Calculated properties

At the GLLB-SC level, the (11-20) surface of Ag2ClBr (space group R-3m) (4.1 Å thin film) shows a calculated band gap of 5.04 eV. At the PBEsol level, the (010) surface of InAl3As4 (space group Cm) (10.2 Å film) shows a γ_surf of 0.64 J/m^2. At the PBE level, the (100) surface of CdTi (space group P4/nmm) (7.2 Å thin film) shows a vacuum work function of 3.19 eV. At the PBE+D3(BJ) level, MoW2TaS8 (space group P1) shows an average distance from Ta to its 6 nearest neighbors of 2.442 Å. At the PBEsol level, the (11-20) surface of ZnMg3O4 (space group R-3m) (6.0 Å thin film) shows an ionization potential of 4.81 eV. According to PBEsol, a neutral Co-on-Si antisite in CoNi3Si8 (space group Pm-3m) (24-atom cell) has a mean outward relaxation of the nearest neighbours around the defect of 0.063 Å and a largest atomic shift in the host crystal of 0.079 Å. According to PBE, NaAgLi2H8N4 (space group C2) has a directionally averaged hole effective mass (harmonic mean) of 1.870 m₀. At the PBE level, L12 NiPt3 (space group Pm-3m) (remark: not the ground state) shows an average volume per atom of 14.5 Å³ per atom. According to PBE, a neutral C vacancy (next to 3 Si and 1 Ti) in TiSiC2 (space group P3m1) (36-atom cell) (remark: doubtful: the moment doesn't fit the electron count, so bands are partly filled on this k-mesh) has a M_tot per cell of 1.555 Bohr magnetons and a largest on-site spin moment of 0.509 Bohr magnetons. According to rev-vdW-DF2, a two-dimensional crystal of Nb2CS2 (space group R-3m) (layer number N = 1) (remark: doubtful) has a vacuum work function of 5.78 eV. According to PET-OMAD-S (machine-learned potential), wurtzite CdSe (space group P63mc) has an elastic stiffness c44 of 12.45 GPa, a VRH Poisson's ratio of 0.373, a speed of sound (longitudinal, polycrystalline) of 3.528 km/s, a transverse wave speed c_T in a polycrystalline solid of 1.587 km/s and a Debye temperature from elastic constants of 175.1 K. Experiment gives CdSe (P63mc) a C44 of 13.2 GPa (at room temperature, on a single crystal), a Poisson's ratio of 0.37, a longitudinal speed of sound of 3.86 km/s (single crystal, 300 K, piezoelectrically active mode), a transverse speed of sound of 1.59 km/s and a Debye temperature of 180 K. According to LAK, Cd3Nb2Sb4 (space group P-43m) (remark: doubtful: it includes the strain energy of another functional's geometry) has an E_form of 0.20 eV per atom. At the PBE level, a neutral missing scandium atom in GaInSc2N4 (space group R-3m) (supercell of 32 atoms) (remark: doubtful: the moment doesn't fit the electron count, so bands are partly filled on this k-mesh) shows a M_tot per cell of 1.581 Bohr magnetons and a largest on-site spin moment of 0.203 Bohr magnetons. At the PBEsol level, the (11-20) surface of Sn2CuCoNb2 (space group P3m1) (6.5 Å thin film) shows a mean distance to the closest neighbouring atom of 2.556 Å, a z_max − z_min of the slab's atomic positions of 4.823 Å and a minimum interatomic distance of 2.375 Å. At the SevenNet-l3i5 (machine-learned potential) level, the (110) surface of TaLaN2F2 (space group Cmc2_1) (3.7 Å thin film) shows a γ_surf of 0.19 J/m^2. At the PW91 level, neutral antisite indium on the aluminum sublattice in AlInLi2S4 (space group I-4) (pure-element reservoirs, 32-atom supercell) (remark: doubtful: it includes the strain energy of another functional's geometry) shows a formation enthalpy of 1.70 eV. According to LDA, InScLa2O6 (space group P2_1/c) has an electron band mass of 0.86 m₀. At the r²SCAN level, the (100) surface of CsAuO (space group Cmcm) (11.6 Å film) shows an ionization potential of 2.89 eV. According to PBEsol, the (001) surface of tantalum(V) oxide (space group C2/m) (6.9 Å thin film) has a calculated lowest direct band-gap energy E_dir of 2.463 eV. In the lab, bulk Ta2O5 (Amm2) shows a band gap of 4.0 eV (powder, diffuse reflectance). At the PBE level, AlB2-type yttrium diboride (space group P6/mmm) shows a density of states within about 0.4 eV of the Fermi energy of 0.327 states/eV per atom. At the PBE+D3(BJ) level, a sheet of TaVO5 (space group P21/m) (1 layer) shows a mean distance to the closest neighbouring atom of 1.794 Å, a thickness d from the bottommost to the topmost atom of 7.258 Å, a lattice parameter a of 3.748 Å and a b of 6.444 Å. According to r²SCAN, a thin film exposing the (001) face of CoRh (~8 Å thick ({10-11} of the parent hexagonal lattice), outermost Co replaced by Pt) has a density of states within about 0.2 eV of the Fermi energy of 1.010 states/eV per atom, a spin polarization around the Fermi energy of -16.88 % and a largest on-site spin moment of 2.245 Bohr magnetons. According to r2SCAN+D3(BJ), a neutral missing zirconium atom in Ti2ZrN3 (space group I4/mmm) (pure-element reservoirs, 30-atom supercell) has a formation enthalpy of 3.37 eV. According to PBE, Si substituting for As in Ga4P3As (space group R-3m) (1 in 4) (remark: doubtful) has a M_tot per cell of 0.362 Bohr magnetons and a largest on-site spin moment of 0.036 Bohr magnetons.